{"compound": "MgZn2S3", "space_group": "P63mc, No. 186", "system": "neutral zinc monovacancy (site 2 of 2), 36-atom supercell", "method": "DFT (r2SCAN)", "mean outward NN displacement Δr around the defect [Å]": 0.055, "largest atomic shift in the host crystal [Å]": 0.086}
{"compound": "ordered InP0.4As0.6", "space_group": "F222, No. 22", "system": "sulfur incorporated on the arsenic sublattice (site 2 of 2), 1 out of 9", "method": "DFT (r2SCAN)", "computed maximum bandgap in the neighbourhood of the Fermi energy [eV]": 0.389, "computed electronic gap between occupied and empty levels [eV]": 0.000, "measured": "InP0.4As0.6 (alloy, F-43m): band gap = 0.79 eV (film, 77 K, photoluminescence)"}
{"compound": "(110)-oriented CaAg2TeSe4 surface", "space_group": "Imma, No. 74", "system": "11.3-Å-thick slab", "method": "DFT (PBEsol)", "surface formation energy [J m⁻²]": 0.30}
{"compound": "Sc4AgZn", "space_group": "P4/mmm", "system": "(110) surface, 6.9 Å film", "method": "DFT (PBEsol)", "near-Fermi-level density of states (DOS, window half-width ≈ 0.2 eV) [states/eV per atom]": 1.435}